compound & space group & system & theory & remark & result & lab value \\
\hline
MoO3-II & P21/m & +4.5% shear strain between [100] and [010] & vdW-DF-C09 & - & hole mass (harmonic mean over directions) 1.676 m_e; energy relative to the unstrained cell 5.345 meV/atom; shear stress 3.137 GPa & - \\
GeSb2Se4 & #119 & - & optB88-vdW & - & lowest optical phonon at the zone centre (negative if imaginary) -133.6 cm⁻¹ & - \\
Ni6HfGe6 & #191 & +1.5% biaxial strain in the (0001) plane & DFT (PBEsol) & - & calculated band gap 0.00 eV & - \\
NiPt2 & #63 & on the lattice of Ir2Ni & AM05 & - & density of states within about 0.2 eV of the Fermi level 1.475 states/eV per atom; spin polarisation near the Fermi level -37.30 %; largest spin moment on one atom 0.659 μB & - \\
NiPtTi2Si2 & #160 & +2.4% uniaxial strain along [11-20] & HSE12s & - & calculated band gap 1.02 eV & - \\
Cr4BC & #97 & - & hybrid DFT (HSE06) & - & density of states within about 0.2 eV of the Fermi level 0.469 states/eV per atom & - \\
CaLa2BaS5 & #140 & - & hybrid DFT (HSE06) & - & calculated band gap 2.07 eV & - \\
CuNCO & #11 & - & r2SCAN+D3(BJ) & - & calculated smallest direct gap 3.185 eV & - \\
ordered AlP0.125As0.375Sb0.5 & #5 & -1.5% uniaxial strain along [010] & MACE-MPA-0 (machine-learned potential) & - & energy relative to the unstrained cell 0.946 meV/atom; uniaxial stress, positive in tension -0.766 GPa & - \\
NiPd3Mn2 & #12 & - & PET-OMat-S (machine-learned potential) & - & volume 14.3 Å³/atom & - \\
NiErO2 & #166 & - & MACE-MPA-0 (machine-learned potential) & not the ground state; without LO-TO splitting & highest zone-center phonon frequency 591 cm-1 & - \\
GaS & #166 & - & rev-vdW-DF2 & - & volume 21.8 Å³/atom & GaS (P63/mmc): volume 21.57 Å³/atom (diffraction) \\
FeKSe2 & #15 & -1.5% biaxial strain in the (001) plane & DFT (PBEsol) & doubtful: the gap is so narrow that the bands may be inverted & mean electron effective mass 1.99 m_e & - \\
ordered Mn8Sn0.5Ge0.5 & #12 & +1.2% uniaxial strain along [010] & hybrid DFT (HSE06) & - & energy relative to the unstrained cell 1.426 meV/atom; uniaxial stress, positive in tension 3.204 GPa & - \\
C4Se6 & #14 & - & rVV10 & - & formation energy 0.56 eV/atom & - \\
MnNiS2 & R-3m & - & PET-OMat-S (machine-learned potential) & without LO-TO splitting & highest zone-center phonon frequency 442 cm-1 & - \\
AlGa5P2Sb4 & #5 & - & hybrid DFT (HSE06) & - & calculated band gap 1.30 eV & - \\
MgAl2SiO6 & R-3 & - & hybrid DFT (HSE06) & - & calculated band gap 7.71 eV & - \\
Pb7Sn2Si & #8 & - & PET-OMAD-S (machine-learned potential) & - & bulk modulus 34 GPa & - \\
AlCo6Rh & #187 & - & DFT-LDA & - & calculated band gap 0.00 eV & - \\
RbBrF6 & #166 & - & EV93 & - & calculated smallest direct gap 3.940 eV & - \\
Sn6NiCo & #148 & - & DFT (PBEsol) & - & volume 22.2 Å³/atom & - \\
InSb2Al2P5 & #20 & - & optPBE-vdW & doubtful: it includes the strain energy of another functional's geometry & formation energy -0.05 eV/atom & - \\
Au2GeSe3 & #36 & - & DFT (PBEsol) & - & density 7.689 g/cm³; mean distance to the nearest neighbour 2.404 Å; lattice constant a 11.66 Å; lattice constant b 8.234 Å; lattice constant c 6.327 Å; shortest distance from Au to another atom 2.447 Å & - \\